{"compound": "Zr2Zn", "space_group": "P63/mmc, no. 194", "method": "DFT-PBEsol", "E_f [eV per atom]": -0.15}
{"compound": "Ga2AsBi", "space_group": "R3m, no. 160", "method": "DFT (r2SCAN)", "remark": "without LO-TO splitting", "highest-frequency Γ mode without LO–TO splitting [1/cm]": 243}
{"compound": "Cs2ZnF5", "space_group": "P4/mmm, no. 123", "system": "+1% biaxial strain parallel to (001)", "method": "DFT (r2SCAN)", "remark": "doubtful: the average over energy may be far from the value at the Fermi level itself, and can even change the other way", "average DOS within approximately ±0.2 eV of the Fermi level [states/eV per atom]": 0.872}
{"compound": "CaAg2S2", "space_group": "P-3m1, no. 164", "method": "SCAN+rVV10", "volume per atom [Å3/atom]": 20.4}
{"compound": "Rb5K3S4", "space_group": "Pm, no. 6", "method": "DFT-PBEsol", "volume per atom [Å3/atom]": 32.5}
{"compound": "MgGaBi", "space_group": "F-43m, no. 216", "method": "hybrid DFT (HSE06)", "electron effective mass m* [m₀]": 0.13}
{"compound": "AgLaZnIn2", "space_group": "I4mm, no. 107", "method": "AM05", "average DOS within approximately ±0.2 eV of the Fermi level [states/eV per atom]": 0.517}
{"compound": "Ba2PdGe", "space_group": "R3m, no. 160", "method": "DFT-PBEsol", "average DOS within approximately ±0.2 eV of the Fermi level [states/eV per atom]": 0.600, "mean Fermi speed [10⁵ m/s]": 3.297, "G_VRH [GPa]": 5.87, "Hill Young's modulus E_H [GPa]": 15.70, "second-order elastic constant C11 [GPa]": 48.55, "second-order elastic constant C12 [GPa]": 22.83}
{"compound": "GdAgO2", "space_group": "R-3m, no. 166", "method": "HSE12s", "maximum local spin moment [μ_B]": 6.957}
{"compound": "HfNiSn", "space_group": "P63/mmc, no. 194", "expt.": "HfNiSn (F-43m): volume = 18.76 Å³/atom (diffraction)", "method": "PET-OMat-S (machine-learned potential)", "volume per atom [Å3/atom]": 17.6}
{"compound": "BaZnAgSnGe", "space_group": "Imm2", "method": "DFT-PBEsol", "average DOS within approximately ±0.2 eV of the Fermi level [states/eV per atom]": 0.308}
{"compound": "MgSc2Se4", "space_group": "I-42m, no. 121", "expt.": "MgSc2Se4 (Fd-3m): band gap = 2.3 eV (powder, optical absorption)", "method": "r2SCAN+D3(BJ)-ATM", "theoretical E_g (direct) [eV]": 2.537}